First-principles data

Compound & Symmetry & System & Method & Result & expt. \\
\hline
rhombohedral MoWS₄ & R3m & neutral W-on-Mo antisite (WMo), 24-atom supercell, referenced to the pure elements & PBE+D3(BJ) & defect formation energy 0.1 eV & - \\
monoclinic SnGe₃Si₂N₈ & C2 & neutral Ge vacancy (VGe) (site 1 of 2), 28-atom supercell & PBEsol & mean outward shift of the defect site's first shell of neighbours 0.125 Å; largest shift of a host atom 0.467 Å & - \\
tetragonal Ga₅Mo₂ & P4/mbm & (100) surface plane, slab thickness = 4.6 Å & PBE & density of states within about 0.2 eV of the Fermi level 0.465 states/eV per atom & - \\
HfO2 & P42/nmc & under -3% of biaxial strain in the (001) plane & LAK & theoretical widest gap near the Fermi level 5.322 eV; theoretical gap between filled and empty levels 5.322 eV & unstrained HfO2 (monoclinic, P21/c): band gap 5.7 eV \\
cubic Mo₄ZrHf & F4̄3m & Ta at the Zr position (TaZr), substitution level 1/4 & optB88-vdW & density of states within about 0.4 eV of the Fermi level 0.614 states/eV per atom & - \\
cubic TiZrSrBaO₆ & F4̄3m & - & LDA & theoretical band gap 2.4 eV & - \\
In2PSb & P3m1 & (11-20) surface, 8.9 Å film & PBE & theoretical smallest direct gap 0.975 eV & - \\
monoclinic TiHfS₄ & P2/m & nanosheet, 2-layer-thick film & PBEsol & ionization energy 6.1 eV & - \\
β-GaS & - & nanosheet, 1-layer slab & PBE+D3(BJ) & hole mass (harmonic mean over directions) 3.578 m_e & - \\
monoclinic RuOsAs₄ & P2/m & (110) surface plane, slab thickness = 10.6 Å & r2SCAN & work function 5.0 eV & - \\
Bi2Sb2Te5Se & - & sheet & PET-OMAD-S (machine-learned potential) & energy of mixing from BiSbTe3 and BiSbSe3 as such sheets 6.252 meV/atom & - \\
delafossite CuLaO₂ & - & (101̄0) surface plane, slab thickness = 6.7 Å & r2SCAN+D4 & ionization energy 3.8 eV & - \\
rhombohedral NbBaO₃ & R3̄m & - & SevenNet-l3i5 (machine-learned potential) & volume 14 Å³/atom & NbBaO3 (Pm-3m): volume 13.18 Å³/atom (diffraction) \\
monoclinic Ge₂SiC₃ & Cm & (010) surface plane, slab thickness = 4.8 Å & PBE & work function 4.6 eV & - \\
trigonal Zn₃MgS₂Se₂ & P3m1 & - & PBEsol & lattice constant a 3.924 Å; lattice constant c 12.97 Å; density 4.249 g/cm³; mean distance to the nearest neighbour 2.391 Å; shortest distance between two atoms 2.328 Å & - \\
BaNi2As2 & C2/m & (001) surface, 11.9 Å film & PBE & mean distance to the nearest neighbour 2.518 Å; distance between the film's outermost nuclei 10.82 Å; shortest distance between two atoms 2.289 Å & - \\